crystal, symmetry, functional, estimated FWHM of each of the two Ce³⁺ emission bands at 300 K [meV]
Gd8Lu4Al17Si3O45N3, "P1, triclinic", an estimate of Ce³⁺'s light (r²SCAN+U ΔSCF and a learned potential's force constants), 260